formula & space group & case & theory & mean atomic volume [Å3/atom] & experimental value \\
\hline
Bi$_{16}$GaSn$_{15}$O$_{56}$ & P$\bar{1}$, #2 & - & DFT-r2SCAN & 13.8 & - \\
Ru$_{3}$Al$_{2}$Ge$_{4}$ & Cmcm, #63 & - & DFT-r2SCAN & 15.1 & - \\
Hf6CN2 & P-31m & - & DFT-PBEsol & 15.5 & - \\
Cr2GeC MAX phase & P63/mmc & - & DFT-r2SCAN & 11.9 & - \\
NaYHgS$_{3}$ & Cmcm, #63 & - & HSE06+D3 & 22.3 & - \\
BaAl$_{4}$Se$_{7}$ & Pmn2$_{1}$, #31 & - & DFT-r2SCAN & 26.7 & BaAl4Se7 (Pc): volume 25.32 Å³/atom (93 K, diffraction) \\
Na2CuF4 & P21/c & - & r2SCAN+U+rVV10 & 11.7 & volume 12.26 Å³/atom (diffraction) \\
CeRu2Si2 & I4/mmm, #139 & - & DFT-r2SCAN & 17.1 & volume 17.15 Å³/atom (diffraction) \\
CaZn$_{4}$Te$_{5}$ & P3m1, #156 & - & r2SCAN+rVV10 & 30.7 & - \\
1:2 ordered perovskite Ba$_{3}$MgNb$_{2}$O$_{9}$ & - & - & DFT-r2SCAN & 13.7 & volume 13.64 Å³/atom (diffraction) \\
HfZr$_{3}$O & Pm$\bar{3}$m, #221 & - & DFT-r2SCAN & 18.6 & - \\
Th$_{2}$AgZnSi$_{2}$ & P$\bar{6}$m2, #187 & - & r2SCAN+rVV10 & 21.6 & - \\
AgCuAl$_{2}$Te$_{4}$ & I$\bar{4}$, #82 & - & r2SCANh & 28.9 & - \\
Nb & - & non-spin-polarized & DFT-r2SCAN & 18.0 & Nb (Im-3m): volume 18.56 Å³/atom (diffraction) \\
tetragonal SrTiO$_{3}$ & I4/mcm, #140 & - & DFT-r2SCAN & 11.9 & volume 11.84 Å³/atom (diffraction) \\
Li2CdSnS4 & Pmn21 & - & DFT-HSE06 & 22.9 & volume 22.48 Å³/atom (296 K, diffraction) \\
Rb$_{2}$CuF$_{5}$ & Pnma, #62 & - & DFT-r2SCAN & 15.8 & - \\
NaLa2Se3 & P-3m1 & - & r2SCAN+rVV10 & 27.9 & - \\
Sr$_{2}$IrO$_{5}$ & Pnma, #62 & - & r2SCAN+rVV10 & 13.3 & - \\
AgMg2GaTe4 & I-4 & - & DFT-HSE06 & 32.3 & - \\
Nd2CuGe3 & Fmmm & - & DFT-r2SCAN & 21.3 & - \\
Sc$_{4}$GaS$_{3}$ & I4/mmm, #139 & - & DFT-r2SCAN & 18.5 & - \\
CoIn$_{8}$V$_{7}$O$_{32}$ & Fmm2, #42 & - & DFT-r2SCAN & 13.6 & - \\
CaMn$_{23}$F$_{48}$ & P1, #1 & - & r2SCAN+U & 13.0 & - \\
ZnInGaO$_{4}$ & Cmcm, #63 & - & DFT-r2SCAN & 11.9 & - \\
BaCdSe$_{2}$ & Pnma, #62 & - & r2SCAN+rVV10 & 29.6 & - \\
thortveitite-type Sc2Ge2O7 & C2/m & - & DFT-r2SCAN & 12.5 & - \\
Sr4Zr4O11 & Pm & - & r2SCAN+rVV10 & 14.5 & - \\
LaCu$_{3}$ & P6$_{3}$/mmc, #194 & - & DFT-r2SCAN & 18.8 & - \\
Ca8La8Mn7Fe8HfO48 & P1 & - & r2SCAN+U & 11.5 & - \\
MgZn$_{7}$Te$_{8}$O$_{32}$ & C2, #5 & - & r2SCANh & 11.0 & - \\
UNi$_{4}$Zn & F$\bar{4}$3m, #216 & - & r2SCAN+rVV10 & 13.1 & - \\